Compound, Symmetry, Case, Theory, Remark, Result, experiment
IrO₃, R3̄c, (112̄0) in-plane biaxial strain of +2%, MACE-MPA-0 (machine-learned potential), -, "energy relative to the unstrained cell 6.236 meV/atom; mean in-plane stress, positive in tension 4.243 GPa", -
H₄CrO₂Cl₂, C2/m, FM configuration, DFT-LDA, -, volume 11.2 Å³/atom, -
MoSnSe₄, P2/m, -, DFT-LDA, -, density of states within about 0.2 eV of the Fermi level 0.577 states/eV per atom, -
W₃Si₂, P4/mbm, (001) in-plane biaxial strain of -2%, PET-OMat-S (machine-learned potential), -, "energy relative to the unstrained cell 8.760 meV/atom; mean in-plane stress, positive in tension -4.903 GPa", -
Ga₃Sr₄Ge, Pmm2, -, vdW-DF2, -, density of states within about 0.2 eV of the Fermi level 0.747 states/eV per atom, -
Ni₇W, P6̄m2, -, MS-B86bl, -, volume 11.0 Å³/atom, -
ReMnB₈, P2/m, -, GGA-PBEsol, -, lowest optical phonon at the zone centre (negative if imaginary) 235.2 cm⁻¹, -
Sc2S3, Fddd, -, r2SCAN+D3(BJ), -, hole mass (harmonic mean over directions) 0.468 m_e, -
CaSe₂, C2/c, -, HSE, -, calculated band gap 1.18 eV, -
Co₃Mo, P6̄m2, -, GGA-PBEsol, -, orbital moment of the most magnetic element 0.077 μB, -
alpha-N, Pa-3, -, vdW-DF, -, calculated smallest direct gap 7.008 eV, "N2 (Pa-3): optical gap = 8.5 eV (film, 6 K, VUV absorption)"
ordered Ta₀.₅Nb₀.₅Rh₃, P4/mmm, (001) in-plane biaxial strain of -4.5%, r²SCAN, -, strain normal to the (001) plane 4.201 %, -
GaYI₂Cl₂, P1̄, -, r2SCAN+rVV10, -, volume 35.0 Å³/atom, -
AlCsS₂, C2/c, uniaxial [010] strain of -2.25%, GGA-PBEsol, -, calculated smallest direct gap 3.525 eV, -
SnCdPb₂S₄, Imm2, -, PET-MAD-S 1.6 (machine-learned potential), -, formation energy -0.61 eV/atom, -
Mg3Hg3Se5Te, P3m1, -, GGA-PBEsol, -, formation energy -0.66 eV/atom, -
Sc3AsS3, Cm, -, GGA-PBEsol, -, lowest optical phonon at the zone centre (negative if imaginary) 41.28 cm⁻¹; onset of strong absorption (10 per μm) 2.379 eV; reflectance at 589 nm 27.62 %; refractive index at 589 nm 3.141; extinction coefficient at 589 nm 0.459; refractive index at 193 nm 1.365, -
CoIn2, Fddd, -, AM05, -, density of states within about 0.4 eV of the Fermi level 0.950 states/eV per atom, -
FeCdRbCsH₆, P3m1, -, HSE, doubtful, hole mass (harmonic mean over directions) 8.975 m_e, -
PtHf₂Te₆, R3̄, -, r2SCAN+D3(BJ), -, density 8.101 g/cm³; mean distance to the nearest neighbour 2.769 Å; lattice constant a 6.785 Å; lattice constant c 20.32 Å; mean distance from the Te site to its 3 nearest neighbours 2.826 Å, -
Cu2Sb-type MnAlGe, P4/nmm, -, rev-vdW-DF2+SOC, -, "density of states within about 0.2 eV of the Fermi level 0.566 states/eV per atom; largest spin moment on one atom 1.746 μB; largest orbital moment on one atom, in size 0.021 μB", "ordered moment = 1.7 μB (Cu2Sb type, for Mn, M(I) site)"
ZnP₂, R3m, at the lattice parameters of HgP₂, r2SCAN+rVV10, -, mean distance to the nearest neighbour 2.588 Å; mean distance from the Zn site to its 12 nearest neighbours 3.444 Å, -
SnIn₂BaO₆, R3̄, -, HSE, -, calculated smallest direct gap 4.003 eV, -
CoNi4Al5, P3m1, -, GGA-PBEsol, -, lattice constant a 2.710 Å; lattice constant c 19.62 Å; density 5.704 g/cm³; mean distance to the nearest neighbour 2.418 Å; shortest distance from Ni to its first shell of neighbours 2.399 Å; longest distance from Ni to its first shell of neighbours 2.710 Å, -
Pt3MoSe6Te2, Pmm2, on the lattice of W3MoSe6Te2, rev-vdW-DF2, -, density of states within about 0.4 eV of the Fermi level 0.569 states/eV per atom, -
Ag₂Mn₃Ir, Pm, (001) in-plane biaxial strain of -3%, HSE, -, net magnetic moment 0.70 μB/atom, -
C₁₅H₂₆O₃S, P1, P = 1 GPa, rVV10, doubtful: the cell may not be fully relaxed, calculated smallest direct gap 4.289 eV, -
Ru₄CuAgPtNi, Pmm2, -, SOGGA, -, formation energy 0.39 eV/atom, -
AlMn₃V₂, Cmmm, -, PBEsol+DMFT, -, largest lasting moment of a d shell in the paramagnet 1.087 μB; largest instantaneous moment of a d shell 2.282 μB; mass enhancement of the quasiparticles 2.182, -
Zn₂CdMn, I4/mmm, -, GGA-PBEsol, -, volume 15.2 Å³/atom, -
VK₂Cl₃F, Immm, ferromagnetic, r²SCAN, -, formation energy -2.28 eV/atom, -
Ni₃VSe₄, P4̄2m, (001) in-plane biaxial strain of +1%, r²SCAN, -, volume 19.4 Å³/atom, -